Lattice constant c, by material and method

C14 Mg2Lu: calculated: r2SCAN meta-GGA 9.685 Å | expt.: 9.71 Å (MgZn2 type)
Rb3Sb2Br9 (P-3m1): calculated: DFT (PBEsol) 9.589 Å; DFT (PBE) 9.833 Å; HSE06 hybrid DFT 9.749 Å | expt.: 9.718 Å (diffraction)
rhombohedral Cr2Se3 (R-3): calculated: r2SCAN meta-GGA 17.66 Å; DFT (PBE) 17.62 Å; DFT (PBEsol) 17.19 Å | expt.: 17.38 Å (rhombohedral, NiAs-derived, hexagonal setting); 17.28 Å (diffraction)
tetragonal Heusler Rh2FeSb: calculated: DFT (PBEsol) 7.301 Å; r2SCAN meta-GGA 7.323 Å; DFT (PBE) 7.379 Å | expt.: 6.96 Å; 7.016 Å
ZnAl2Te4 (I-4): calculated: r2SCAN meta-GGA 11.9 Å; HSE06 hybrid DFT 11.87 Å; DFT (PBEsol) 11.79 Å | expt.: 12.05 Å (defect chalcopyrite (uncertain), 298 K); 12 Å; 12.03 Å (chalcopyrite type)
SrSi2 (I41/amd): calculated: DFT-LDA 13.63 Å | expt.: 13.83 Å; 13.842 Å (diffraction)
TbCo3B2 (P6/mmm): calculated: DFT (PBEsol) 2.971 Å | expt.: 3.011 Å (298 K); 3.005 Å (298 K); 3.009 Å (298 K)
Be12Mn (I4/mmm): calculated: DFT (PBEsol) 4.109 Å; DFT (PBE) 4.127 Å | expt.: 4.256 Å (ThMn12 type)
1T-Li2MnO2: calculated: DFT (PBEsol) 5.234 Å | expt.: 5.303 Å (diffraction)
TlCuSe (P4/nmm): calculated: r2SCAN+rVV10 8.308 Å | expt.: 8.195 Å (X-ray diffraction)
L10 PdHg: calculated: DFT-LDA 3.7 Å; DFT (PBEsol) 3.734 Å; r2SCAN meta-GGA 3.781 Å | expt.: 3.707 Å (diffraction); 3.706 Å (potarite, tetragonal)
CeRuSiH (P4/nmm): calculated: DFT (PBEsol) 7.031 Å | expt.: 7.512 Å
CaAu2O4 (I41/a): calculated: r2SCAN meta-GGA 10.07 Å; HSE06 hybrid DFT 10.04 Å; DFT (PBEsol) 10.04 Å | expt.: 10.043 Å (single crystal, single-crystal structure refinement)
CuAu-I-type MnNi: calculated: r2SCAN meta-GGA 3.458 Å; DFT (PBEsol) 2.875 Å; DFT (PBE) 2.98 Å | expt.: 3.49 Å (diffraction); 3.55 Å (L1_0, small primitive tetragonal cell)
MgMn6Sn6 (P6/mmm): calculated: DFT (PBE) 8.965 Å; r2SCAN meta-GGA 9.155 Å; DFT (PBEsol) 8.792 Å | expt.: 9.032 Å (powder, X-ray diffraction); 9.043 Å (powder XRD); 9.037 Å (single crystal, XRD)
NiTa2O6 (P42/mnm): calculated: DFT (PBEsol) 8.998 Å; HSE06 hybrid DFT 9.101 Å; DFT-LDA 8.921 Å | expt.: 9.15 Å (trirutile); 9.1 Å (trirutile)